{"compound": "O5Ta2", "space_group": "I41/amd, No. 141", "method": "hybrid DFT (HSE06)", "calculated lowest direct bandgap [eV]": 4.31, "calculated E_gap with SO coupling [eV]": 3.78, "measured": "O5Ta2 (Amm2): band gap 4.0 eV (powder, diffuse reflectance); O5Ta2 (phase not stated): band gap 4.2 eV (300 K)"}
{"compound": "Ac2CdO4", "space_group": "Pbca, No. 61", "method": "hybrid DFT (HSE06)", "calculated lowest direct bandgap [eV]": 3.05, "calculated E_gap with SO coupling [eV]": 3.05}